First-principles data

Crystal  Space group  Case  Functional  Remark  Result  observed
Ti2Rh2ZnCu  C2/m  -  DFT (r2SCAN)  -  lattice parameter a 8.447 Å; b lattice parameter 4.184 Å; c 4.955 Å; density ρ 8.165 g/cm^3; average nearest-neighbor distance ⟨dNN⟩ 2.555 Å; lattice parameter β (conventional cell) 90.82 °  -
CrPt3  I4/mmm  spins alternating (110) planes  DFT (PBEsol)  -  net spin moment 0.0 μB/atom  Cr0.25Pt0.75 (Pm-3m): saturation moment per atom 0.63 μB (spontaneous magnetization)
Ag3Al4  R-3m  -  DFT (r2SCAN)  doubtful: the k-mesh, or the interpolation on it, may be too coarse  DOS within ~0.2 eV of EF 0.312 states/eV per atom  -
NiRuCu3  Imm2  +1.12% shear strain between [010] and [100]  DFT (r2SCAN)  -  DOS within ~0.2 eV of EF 0.878 states/eV per atom; E_strained − E_unstrained 0.569 meV atom⁻¹; shear component of the stress tensor 1.387 GPa  -
Pd3Cu2In2  R-3m  +0.5% biaxial strain in the (0001) plane  HSEsol  -  atomic volume 16 Å3/atom  -
SbNSe  P21/c  -  optB88-vdW  -  computed bandgap energy 1.0 eV  -
cotunnite HfO2  -  +2% uniaxial strain along [010], other dimensions held  GW (G0W0@HSE06)  -  computed bandgap energy 5.4 eV  unstrained HfO2 (monoclinic, P21/c): band gap 5.7 eV
C14H14Cl2N2OZn  P-1  -  DFT (LDA)  doubtful: it includes the strain energy of another functional's geometry  formation energy per atom -0.3 eV/atom  -
OsTe2Br12  C2/m  -  hybrid DFT (HSE06)  -  maximum local spin moment 1.436 μB  -
PSF3  Pmn21  -  SevenNet-0+D3(BJ) (machine-learned potential)  doubtful: it relaxed to a cell whose proportions differ from the given one's by over 8%  formation energy per atom -1.9 eV/atom  -
SbSBr  P3m1  -  HSE06+D3  -  computed lowest direct bandgap 2.016 eV; median optical excitation energy 4.897 eV  SbSBr (SbSI type, Pnma): band gap 2.22 eV
Co2IrSi2  P3m1  -  DFT (r2SCAN)  -  DOS within ~0.2 eV of EF 0.643 states/eV per atom; degree of spin polarisation around EF -37.92 %; maximum local spin moment 2.136 μB  -
Ti6In2O  P-3m1  started as C2/m  MACE-MPA-0 (machine-learned potential)  -  atomic volume 16 Å3/atom  -
α-NbPd3  -  -2.4% biaxial strain in the (001) plane  DFT (r2SCAN)  -  lattice parameter a 3.811 Å; c 8.238 Å; density ρ 11.44 g/cm^3; average nearest-neighbor distance ⟨dNN⟩ 2.695 Å; shortest Nb–neighbor distance in the first coordination shell 2.695 Å; longest center-to-vertex distance in the Nb coordination polyhedron 2.806 Å  unstrained NbPd3 (D022, I4/mmm): a = 3.895, c = 7.913 Å
In2CuVS4  Amm2  -  TASK  -  computed bandgap energy 0.0 eV  -
SbIn3S4Te2  Cm  -  hybrid DFT (HSE06)  -  computed lowest direct bandgap 2.322 eV  -
RhNiCu3Al5  P4mm  -  BEEF-vdW  -  formation energy per atom -0.5 eV/atom  -
HCl  Pnma  at 3 GPa  rev-vdW-DF2  -  atomic volume 15 Å3/atom  HCl (Cmc21) at ambient pressure: volume 19.77 Å³/atom (diffraction)
Ag2Zn2AlGaSe6  P1  -4.5% uniaxial strain along [010], other dimensions held  DFT (PBEsol)  -  electron effective mass 0.09 m₀  -
Ag3LaGa2O6  C2/m  +1% uniaxial strain along [100]  hybrid DFT (HSE06)  doubtful  hole effective mass mh* harmonically averaged over directions 1.264 m₀  -
InAl4P4As  Imm2  -  SevenNet-l3i5 (machine-learned potential)  -  formation energy per atom -0.5 eV/atom  -
C7H4BrNS  P21  at 4.5 GPa  HSE06+D3  -  longest center-to-vertex distance in the Br coordination polyhedron 1.879 Å; dilatation ΔV/V -21.09 %  -
CdHg7S6Se2  P3m1  -  MACE-MPA-0 (machine-learned potential)  without LO-TO splitting  highest-frequency Γ mode without LO–TO splitting 263 1/cm  -
TlCrF6  R-3  +1.5% biaxial strain in the (0001) plane, other dimensions held  SOGGA11-X  -  computed bandgap energy 6.1 eV  -
LiGaCl4  I-4  -  WC  -  atomic volume 27 Å3/atom  -
In3Al3As4Bi2  Cm  -  PET-OMAD-S (machine-learned potential)  without LO-TO splitting  highest-frequency Γ mode without LO–TO splitting 330 1/cm  -
MoN  P63/mmc  +1.6% uniaxial strain along [1-100]  DFT (r2SCAN)  -  atomic volume 10 Å3/atom  unstrained MoN (P63mc): volume 10.01 Å³/atom (diffraction)
C15 TaCo2  Fd-3m  -  EAM (force field)  -  shear modulus (VRH average) 70.51 GPa; VRH Young's modulus 188.4 GPa; second-order elastic constant C11 266.3 GPa; second-order elastic constant C12 154.1 GPa; second-order elastic constant C44 82.17 GPa; ν (Hill average) 0.336  -
SnPtS2Te2  P2/m  -  r2SCAN+D3(BJ)  -  formation energy per atom -0.4 eV/atom  -
Ba2Ir3O8  C2/m  -  MACE-MPA-0 (machine-learned potential)  -  lowest zone-center optical phonon frequency (negative if imaginary) 77.35 1/cm  -
GeH3BCl5NSi  P21/m  at 3 GPa  r2SCAN+D3(BJ)  -  electron effective mass 2.20 m₀  -
Zr2PtIr3Si4  P-4m2  -  DFT (r2SCAN)  -  density ρ 11.22 g/cm^3; average nearest-neighbor distance ⟨dNN⟩ 2.479 Å; lattice parameter a 3.966 Å; c 10.03 Å; mean distance between the Ir site and its first-shell neighbors 2.380 Å  -